First-principles data

In experiments on Ti3C2Ge (P63/mmc), a = 3.07, c = 17.76 Å.
Q: What does r²SCAN give for Ti3C2Ge MAX phase?
A: The lattice constant a is 3.094 Å and the lattice constant c is 17.81 Å.

Experimentally, Bi2S3 (Pnma) has a density of 6.8 g/cm³ (bismuthinite, specific gravity of mineral) and a = 11.322 Å (powder X-ray diffraction, on the paper's own axes).
Q: What does GGA-PBEsol give for stibnite-type bismuth(III) sulfide?
A: The density is 7.038 g/cm³, the mean distance to the nearest neighbour is 2.678 Å, the lattice constant a is 11.19 Å, the lattice constant b is 3.966 Å, the lattice constant c is 10.94 Å and the mean distance from S to its 3 nearest neighbours is 2.784 Å.

Task: estimate the PET-OMat-S (machine-learned potential) result for a TaNbN2(010) slab (Imm2, #44) (4.3 Å slab).
Answer: surface energy 3.1 J/m2

Task: estimate the GGA-PBEsol result for zinc-blende SiGe (F-43m).
Answer: lattice constant a 5.557 Å, density 3.898 g/cm³, mean distance to the nearest neighbour 2.406 Å and mean distance from Ge to its 4 nearest neighbours 2.406 Å

Task: estimate the PBE+D3(BJ) result for Mo4Se3S5 (Cm, #8).
Answer: calculated widest gap near the Fermi level 0.742 eV and calculated gap between filled and empty levels 0.742 eV

Task: estimate the GGA-PBE result for the (110) surface of B2 CoFe (Pm-3m) (7.9 Å film).
Answer: work function 4.6 eV

Q: What does GGA-PBEsol give for a (010) film of AuCuSn2 (~11 Å slab cut parallel to {0001} of the hexagonal parent structure, with In occupying the outermost Sn sites) (remark: doubtful)?
A: The density of states within about 0.2 eV of the Fermi level is 0.543 states/eV per atom.

Q: What does GGA-PBEsol give for V_O^0 (next to 3 Mg and 1 Zn) in MgZnO2 (R3m, #160) (28-atom simulation cell, with respect to the elemental phases)?
A: The formation energy is 5.3 eV.

Q: What does PW91 give for a rutile vanadium dioxide(100) slab (P4_2/mnm, #136) (9.1 Å slab)?
A: The magnetic moment is 0.3 μB/atom.

Q: What does GGA-PBE give for a HfNi2Si2(100) slab (I4/mmm, #139) (7.4 Å slab)?
A: The density of states within about 0.2 eV of the Fermi level is 0.812 states/eV per atom.

Task: estimate the r²SCAN result for a neutral Sn-on-I antisite in Cs2SnI6 (Fm-3m) (36-atom cell, from the pure elements).
Answer: formation energy 1.2 eV

Task: estimate the DFT-LDA result for V_Ru^0 (site 2 of 2) in Ru4Ge3C (R3, #146) (32-atom simulation cell, with respect to the elemental phases) (remark: doubtful: it includes the strain energy of another functional's geometry).
Answer: formation energy 1.8 eV